Calculated properties

1. NaLaTi2O6 (sodium lanthanum titanate) (I-42m), Ca dopant on a Na site (Ca_Na), site fraction 1/4: WC computed largest energy gap near the Fermi level 2.228 eV, computed ε(lowest unoccupied) − ε(highest occupied) 0.000 eV
2. CdZnSeTe (R3m), Sb dopant on a Zn site (Sb_Zn), site fraction 1/7: r2SCAN meta-GGA (remark: doubtful: the moment doesn't fit the electron count, so bands are partly filled on this k-mesh) computed largest energy gap near the Fermi level 0.848 eV, computed ε(lowest unoccupied) − ε(highest occupied) 0.000 eV
3. GeSi3O8 (C2), neutral O interstitial (O_i), calculated in a cell of 24 atoms: PBE0@PBE computed largest energy gap near the Fermi level 6.916 eV, computed ε(lowest unoccupied) − ε(highest occupied) 6.916 eV
4. delafossite LaCuO2, Y dopant on a La site (Y_La), site fraction 1/8: DFT (PBEsol) computed largest energy gap near the Fermi level 2.362 eV, computed ε(lowest unoccupied) − ε(highest occupied) 2.362 eV
5. Li2CdGeSe4 (I-42m), In substituting for Cd, 1 in 5: r²SCAN+D3(BJ)-ATM computed largest energy gap near the Fermi level 1.656 eV, computed ε(lowest unoccupied) − ε(highest occupied) 0.000 eV; vs experiment: undoped Li2CdGeSe4 (Pna21): band gap = 2.5 eV (powder, diffuse reflectance)
6. InAl5Sb6 (C222), neutral vacant Al site (Va_Al) (site 2 of 3), calculated in a cell of 24 atoms: DFT (PBEsol) computed largest energy gap near the Fermi level 0.696 eV, computed ε(lowest unoccupied) − ε(highest occupied) 0.000 eV
7. Sb4SeS5 (P1): HSE06@PBE computed largest energy gap near the Fermi level 0.376 eV, computed ε(lowest unoccupied) − ε(highest occupied) 0.376 eV
8. Ge3Si7 (Cm), neutral Ge-on-Si antisite (Ge_Si) (site 7 of 7), calculated in a cell of 30 atoms: HSE06@PBE computed largest energy gap near the Fermi level 1.208 eV, computed ε(lowest unoccupied) − ε(highest occupied) 1.208 eV; vs experiment: Si0.7Ge0.3 (alloy, amorphous): optical gap = 1.5 eV (film, hydrogenated (a-SiGe:H), Tauc plot)
9. Hf3S4Se2, Zr dopant on a Hf site (Zr_Hf) (next to 5 S and 1 Se) in a sheet, site fraction 1/9: GLLB-SC computed largest energy gap near the Fermi level 1.634 eV, computed ε(lowest unoccupied) − ε(highest occupied) 1.634 eV
10. Mo2S2SeTe (P3m1), -3% biaxial strain in the (0001) plane: HSE06@PBE computed largest energy gap near the Fermi level 1.031 eV, computed ε(lowest unoccupied) − ε(highest occupied) 1.031 eV
11. InAlPAs (P3m1): HSE06@PBE computed largest energy gap near the Fermi level 1.403 eV, computed ε(lowest unoccupied) − ε(highest occupied) 1.403 eV
12. Rh2O3 (R-3c), neutral O vacancy, 40-atom cell: PBE0 computed largest energy gap near the Fermi level 1.945 eV, computed ε(lowest unoccupied) − ε(highest occupied) 1.945 eV; vs experiment: undoped Rh2O3 (I, R-3c): band gap = 1.4 eV
13. α-cristobalite silica, neutral vacant Si site (Va_Si), calculated in a cell of 24 atoms: PBE+D3(BJ) computed largest energy gap near the Fermi level 3.845 eV, computed ε(lowest unoccupied) − ε(highest occupied) 0.938 eV; vs experiment: undoped SiO2 (hexagonal, P3121): band gap = 8.9 eV (direct)
14. In5P4As (Cm): HSE06@PBE computed largest energy gap near the Fermi level 0.988 eV, computed ε(lowest unoccupied) − ε(highest occupied) 0.988 eV
15. Rb2MnS2 (Ibam): PBE0 (remark: not the ground state) computed largest energy gap near the Fermi level 3.526 eV, computed ε(lowest unoccupied) − ε(highest occupied) 3.526 eV, max. atomic spin moment ms 4.309 μ_B
16. BN (boron nitride), C dopant on a N site (C_N) in a sheet, 25% C doping: HSE06@PBE computed largest energy gap near the Fermi level 2.725 eV, computed ε(lowest unoccupied) − ε(highest occupied) 1.534 eV, net spin magnetization integrated over the cell 1 μ_B, max. atomic spin moment ms 0.181 μ_B
17. double perovskite Ba2ScNbO6 (Fm-3m): DFT (PBEsol) computed largest energy gap near the Fermi level 2.745 eV, computed ε(lowest unoccupied) − ε(highest occupied) 2.745 eV
18. rock-salt lead selenide (Fm-3m), Bi dopant on a Pb site (Bi_Pb), 12.5% Bi doping: HSE06 hybrid DFT computed largest energy gap near the Fermi level 0.450 eV, computed ε(lowest unoccupied) − ε(highest occupied) 0.000 eV; vs experiment: undoped PbSe (Fm-3m): band gap = 0.27 eV (powder, diffuse reflectance)
19. CdMg3F8 (C2/m): HSE06@PBE computed largest energy gap near the Fermi level 7.502 eV, computed ε(lowest unoccupied) − ε(highest occupied) 7.502 eV
20. ScPb2TaO6 (Amm2): AM05 computed largest energy gap near the Fermi level 2.755 eV, computed ε(lowest unoccupied) − ε(highest occupied) 2.755 eV
21. InAlN2 (Cm), S substituting for N (site 6 of 6), 1 in 18: DFT (PBE) computed largest energy gap near the Fermi level 1.000 eV, computed ε(lowest unoccupied) − ε(highest occupied) 0.000 eV; vs experiment: Al0.5In0.5N (alloy, wurtzite, P63mc): optical gap = 2.56 eV (film, sputtered on sapphire, degenerate n-type 10^20-10^21 cm-3, Burstein-Moss shifted)
22. beta-silicon nitride, neutral O in an interstitial position (O_i), calculated in a cell of 28 atoms: DFT-LDA computed largest energy gap near the Fermi level 3.383 eV, computed ε(lowest unoccupied) − ε(highest occupied) 3.383 eV; vs experiment: undoped Si3N4 (amorphous): band gap = 5.0 eV (approximate value)
23. InGa3Al4N8 (Pm), neutral Ga-on-Al antisite (site 1 of 4), 32-atom cell: DFT-LDA computed largest energy gap near the Fermi level 2.180 eV, computed ε(lowest unoccupied) − ε(highest occupied) 2.180 eV
24. Sc5Al3N8 (P-6m2), neutral Al-on-Sc antisite (Al_Sc) (site 3 of 3), calculated in a cell of 48 atoms: r2SCAN meta-GGA computed largest energy gap near the Fermi level 1.764 eV, computed ε(lowest unoccupied) − ε(highest occupied) 1.764 eV
25. BaSe3 (barium triselenide) (P-421m), neutral Se interstitial (Se_i), calculated in a cell of 32 atoms: r2SCAN meta-GGA computed largest energy gap near the Fermi level 0.899 eV, computed ε(lowest unoccupied) − ε(highest occupied) 0.899 eV; vs experiment: undoped BaSe3 (P-421m): band gap = 1.6 eV (powder, optical absorption edge)
26. In2Ga2STe3 (P3m1), Zn dopant on an In site (Zn_In) (next to 1 In and 3 Te), site fraction 1/8: rev-vdW-DF2 (remark: doubtful: the moment doesn't fit the electron count, so bands are partly filled on this k-mesh) computed largest energy gap near the Fermi level 0.267 eV, computed ε(lowest unoccupied) − ε(highest occupied) 0.000 eV
27. TiSi2O6 (C2), N dopant on an O site (N_O) (site 3 of 3), site fraction 1/24: HSE06 hybrid DFT (remark: doubtful) computed largest energy gap near the Fermi level 2.481 eV
28. GaAlB4N6 (P3m1): DFT-LDA computed largest energy gap near the Fermi level 3.145 eV, computed ε(lowest unoccupied) − ε(highest occupied) 3.145 eV
29. ScInN2 (P4/nmm): HSE06 hybrid DFT computed largest energy gap near the Fermi level 1.531 eV, computed ε(lowest unoccupied) − ε(highest occupied) 1.531 eV
30. NaLiNb2O6 (R3): DFT (PBEsol) computed largest energy gap near the Fermi level 3.127 eV, computed ε(lowest unoccupied) − ε(highest occupied) 3.127 eV
31. LiC (Immm), Ga substituting for C, 1 in 16: HSE06@PBE (remark: doubtful) computed largest energy gap near the Fermi level 1.445 eV
32. GeBiInTe4, atomically thin sheet, +1% in-plane biaxial strain: DFT-LDA computed largest energy gap near the Fermi level 0.430 eV, computed ε(lowest unoccupied) − ε(highest occupied) 0.430 eV